DFT results

rVV10 predicts that 1T-VSe2 (-1.6% biaxial strain in the (0001) plane) has a density of states within about 0.2 eV of the Fermi energy of 0.561 states/eV per atom, a ⟨v_F⟩ of 3.233 10⁵ m/s, an electron spin polarization in an energy window around E_F of -3.75 %, a maximum site-projected spin moment of 0.665 μB, a strain-induced change in total energy of 3.682 meV atom⁻¹ and an average in-plane stress (σ_xx + σ_yy)/2 (tensile > 0) of -1.761 GPa.
PET-MAD-S 1.6 (machine-learned potential) predicts that cubic AuNi4Sc (F-43m, no. 216) (remark: without LO-TO splitting) has a maximum zone-center phonon frequency (no LO-TO splitting) of 366 cm⁻¹.
PET-MAD-S 1.6 (machine-learned potential) gives FrRb3I4 (Cmmm) an arithmetic mean of the Voigt and Reuss shear moduli of 5.31 GPa, a Young's modulus (Voigt–Reuss–Hill average) of 13.38 GPa, a Poisson's ratio from the Hill-averaged bulk and shear moduli of 0.260, a longitudinal sound speed in the polycrystalline material of 2.082 km s⁻¹, a v_t (polycrystal) of 1.185 km s⁻¹ and a Debye temperature from elastic constants of 103.6 K.
DFT (r2SCAN) predicts that orthorhombic MnCa2O3 (Immm, no. 71) has a theoretical E_gap of 2.64 eV.
DFT (PBEsol) gives MgCd2Sb2 (P-3m1) an average volume per atom of 26.0 Å3/atom.
DFT (PBEsol) gives monoclinic Al2Li2S3Se (C2, no. 5) an average volume per atom of 20.3 Å3/atom.
DFT (r2SCAN) gives orthorhombic OsSb2 (Pnnm, no. 58) a ΔH_f of -0.08 eV per atom. Measurements on it find a formation enthalpy of -22.2 kJ/mol (powder, high-temperature direct synthesis calorimetry).
PET-MAD-S 1.6 (machine-learned potential) gives rhombohedral Hg4MgS3Te2 (R3m, no. 160) a lowest Γ-point phonon frequency excluding acoustic modes (imaginary reported as negative) of 17.06 cm⁻¹.